formula; symmetry; theory; cell volume per atom [Å³ per atom]; expt.
CO5Sm2; Cmcm, no. 63; DFT-r2SCAN; 13; -
AlCMn3; Pnma, no. 62; DFT-r2SCAN; 12; -
ordered In1.5Ga0.5O3; R-3, no. 148; DFT-HSE06; 12; -
MgPt2Al; P4/mmm; DFT-r2SCAN; 15; -
Sn6As4OS; P1; DFT-r2SCAN; 24; -
AlI2Pd5; I4/mmm, no. 139; DFT-r2SCAN; 21; volume 20.07 Å³/atom (diffraction)
La2Ce4O11; P21/c; DFT-r2SCAN; 15; -
monoclinic Ge2In2O7; -; r2SCAN+rVV10; 13; volume 12.73 Å³/atom (300 K, diffraction)
ClGa; Cmcm, no. 63; optB86b-vdW; 24; -
RuB2; R-3m; DFT-r2SCAN; 9; RuB2 (Pmmn): volume 8.97 Å³/atom (diffraction)
Mg2NNaP2Th; P4/nmm, no. 129; r2SCAN+rVV10; 20; -
Na2O; Pnma, no. 62; DFT-r2SCAN; 13; Na2O (Fm-3m): volume 14.25 Å³/atom (diffraction)
XA-type CoFe2Si; -; DFT-r2SCAN; 11; -
Au2C2Hf2Ti; R-3m, no. 166; DFT-r2SCAN; 15; -
Ir3Mo3Pd; P63/m, no. 176; r2SCAN+rVV10; 15; -
LiCaLaWO6; P21; DFT-r2SCAN; 12; -